When NaCaCdSb (F-43m) is calculated with HSE06 hybrid DFT, the enthalpy of formation is -0.5 eV atom⁻¹.
When Li₂RuBr₆ (R-3) is calculated with optB88-vdW, the magnetization M is 0.2 μ_B/atom.
We ran DFT-LDA on MnP-type NiSi (Pnma) (-3% uniaxial strain along [001]) and found that its average volume per atom is 11 Å³ per atom. As measured, unstrained NiSi (Pnma) has a volume of 12.09 Å³/atom (diffraction).
When GaAlSe2 (P-6m2) (on the lattice of GaAlTe2) is calculated with DFT-LDA (remark: without LO-TO splitting), the highest optical phonon frequency at Γ is 416 cm-1.
We ran HSE06 hybrid DFT on HfGe (Pnma) and found that its average volume per atom is 18 Å³ per atom.
We ran DFT (PBEsol) on YMn₂Cd (R3m) (remark: doubtful) and found that its mass per unit volume is 6.905 g/cm^3, its mean distance to the closest neighbouring atom is 2.573 angstrom, its a-axis lattice constant is 4.011 angstrom, its unit-cell parameter c is 16.11 angstrom and its average Cd-site bond length (6 nearest neighbors) is 2.704 angstrom.
We ran DFT (PBEsol) on Cs₂HfBrI₅ (I4mm) (remark: without LO-TO splitting) and found that its highest optical phonon frequency at Γ is 191 cm-1.
We ran DFT (PBEsol) on CdZnSeTe (R3m) and found that its minimum optical phonon frequency ω_min at the Γ point (imaginary modes negative) is 34.62 cm-1, its average lattice thermal conductivity at room temperature is 3.639 W/(m·K), its lattice thermal conductivity perpendicular to the c axis at room temperature is 3.555 W/(m·K), its κph ∥ c at room temperature is 3.807 W/(m·K) and its isotropic average of the lattice thermal conductivity tensor at room temperature in the absence of isotopic disorder is 3.697 W/(m·K).
We ran HSE06 hybrid DFT on In₂GaP₃ (I-4m2) (at 2 GPa) and found that its theoretical electronic band gap is 1.8 eV.
When Be2Zn2STe3 (Pmm2) is calculated with r2SCAN meta-GGA, the hole effective mass mh* harmonically averaged over directions is 0.319 m₀.
We ran r2SCAN meta-GGA on alpha-quartz GeO2 (P3121) (-0.8% uniaxial strain along [1-100]) and found that its energy difference ΔE with respect to the unstrained lattice is 0.140 meV per atom and its σ (uniaxial, tension positive) is -0.409 GPa.
When TiVSi (P4/nmm) (+2% [100] uniaxial strain) is calculated with AM05, the average volume per atom is 14 Å³ per atom.